Simulation summary

DFT-LDA run on InZnScO4 [R3m], +1.5% [0001]/[1-100] shear strain finished: directional harmonic mean hole mass ⟨1/m_h*⟩⁻¹ = 1.846 m_e, energy relative to the unstrained structure = 0.462 meV atom⁻¹, tangential stress = 0.802 GPa
SevenNet-l3i5 (machine-learned potential) run on Ba2ScTaO6 [P4/mmm] finished: elastic modulus C44 = 82.81 GPa
PBE+D3(BJ) run on W3Ti2 [Fmmm], biaxially strained by -1.5% in the (010) plane finished: V/N = 15.4 Å^3/atom
SCAN run on InSc3YN5 [Imm2] finished: computed smallest direct gap = 1.115 eV
DFT (PBEsol) run on w-BN [P63mc] finished: V/N = 5.9 Å^3/atom [expt.: BN (F-43m): volume = 5.91 Å³/atom (diffraction)]
DFT-LDA run on SnHg4Se4Te [R3m] (remark: doubtful: it includes the strain energy of another functional's geometry) finished: formation energy = -0.12 eV atom⁻¹
DFT-LDA run on MoReS2Se2, 2D sheet finished: average DOS within approximately ±0.2 eV of the Fermi level = 0.449 states/eV per atom
DFT (PBEsol) run on InAgLi4Ge2 [R-3m] finished: V/N = 15.6 Å^3/atom
non-SCC DFTB (tight binding) run on quartz (silicon(IV) oxide) [P3_221], biaxially strained by -1% in the (0001) plane finished: energy relative to the unstrained structure = 0.583 meV atom⁻¹, average of the two in-plane principal stresses (tension taken as positive) = -0.784 GPa
CHGNet 0.3.0 (machine-learned potential) run on ScNbO4 (scandium orthoniobate) [P-4m2] finished: V/N = 10.9 Å^3/atom
HSE06 hybrid DFT run on GeSi2O6 [C222], biaxially strained by -0.75% in the (001) plane finished: computed smallest direct gap = 6.600 eV
PET-OMat-S (machine-learned potential) run on CuAgIr [P3m1] finished: V/N = 14.6 Å^3/atom
r2SCAN meta-GGA run on NaCuH2O2 [C2] (remark: doubtful) finished: average DOS within approximately ±0.2 eV of the Fermi level = 0.033 states/eV per atom
DFT-LDA run on Co8Ta3Ti [P3m1], [0001] axis strained uniaxially by +0.75% finished: mean lateral strain ε_lat = -0.201 %
EAM (force field) run on PtNiCoFe [P4/mmm] finished: V/N = 11.9 Å^3/atom
HSE06 hybrid DFT run on NbOBr3 (niobium oxide tribromide) [C2/m], in the PaOBr3 lattice finished: computed VBM–CBM gap = 2.49 eV
GFN1-xTB (tight binding) run on Ni2Co2GeSi3 [Pm], (001) biaxial strain, ε_∥ = -1.5%, ε_⊥ = 0 finished: energy relative to the unstrained structure = 5.270 meV atom⁻¹, average of the two in-plane principal stresses (tension taken as positive) = -4.728 GPa
DFT (PBEsol) run on ZnMg2O3 [I4/mmm], +4.5% [001]/[110] shear strain finished: energy relative to the unstrained structure = 7.310 meV atom⁻¹, tangential stress = 5.486 GPa
DFT-LDA run on Hg7MgS6Se2 [P3m1] (remark: doubtful: it includes the strain energy of another functional's geometry) finished: formation energy = -0.40 eV atom⁻¹
DFT-LDA run on SnSiGe2 [P3m1], biaxially strained by +3% in the (0001) plane finished: electronic DOS g(E_F) = 0.069 states/eV per atom, energy relative to the unstrained structure = 19.59 meV atom⁻¹, average of the two in-plane principal stresses (tension taken as positive) = 4.163 GPa
DFT-LDA run on SiS2-type beryllium dichloride finished: computed VBM–CBM gap = 5.88 eV
PET-MAD-S 1.6 (machine-learned potential) run on MoWGeSi3 [Cm], biaxially strained by +1% in the (001) plane finished: V/N = 13.9 Å^3/atom
GLLB-SC run on GaInN2 [Cm], [010] axis strained uniaxially by -0.5% finished: electron band mass = 0.10 m_e
GLLB-SC run on ZnMgO2 [P-4m2], biaxially strained by +2.4% in the (001) plane finished: computed smallest direct gap = 4.171 eV [expt.: ZnMgO2 (alloy, P63mc): band gap = 4.5 eV (film)]